## Al4InNAs4 [Imm2, no. 44]
PBEsol results
E_form: -0.42 eV per atom

## NbGe2 [I4/mmm, no. 139]
rSCAN results
remark: doubtful: it includes the strain energy of another functional's geometry
E_form: -0.25 eV per atom
experiment: NbGe2 (P6222): formation enthalpy = -20.8 kcal/mol, or -0.301 eV/atom (298 K)

## MgLaAuGa [F-43m, no. 216]
SCAN results
E_form: -0.73 eV per atom

## BaBe2P2 [I4/mmm, no. 139]
SCAN results
E_form: -0.87 eV per atom

## IrGe [P213]
HSE06 results
E_form: -0.29 eV per atom
experiment: IrGe (Pnma): formation enthalpy = -66.21 kJ/mol (direct synthesis calorimetry)

## Ta2NbSi3C6 [P3m1, no. 156]
r2SCAN results
E_form: -0.06 eV per atom

## SrAu2O2 [I4_1/amd, no. 141]
PBEsol results
E_form: -1.12 eV per atom

## HfGeO4 [Cmmm, no. 65]
PBEsol results
E_form: -2.65 eV per atom

## Nb6AlIn2C3 [Cm, no. 8]
PBEsol results
E_form: -0.53 eV per atom

## Li2IBr [I-42d, no. 122]
vdW-DF-cx results
E_form: -1.67 eV per atom

## MnW3B8 [Fmmm]
optB88-vdW results
remark: not the ground state; doubtful: it includes the strain energy of another functional's geometry
E_form: -0.09 eV per atom

## SrPbHf2S4O2 [Imm2, no. 44]
MACE-MPA-0 (machine-learned potential) results
E_form: -1.98 eV per atom

## HfZrSnSe6 [R3, no. 146]
RPA@r2SCAN results
E_form: -1.08 eV per atom

## AgCuSc2S4 [I-42m]
r2SCAN+D3(BJ) results
E_form: -1.37 eV per atom

## IrGaS [Pmn2_1, no. 31]
r2SCAN results
E_form: -0.52 eV per atom

## Li4Ba3SrP4 [C2/m, no. 12]
LDA results
E_form: -0.98 eV per atom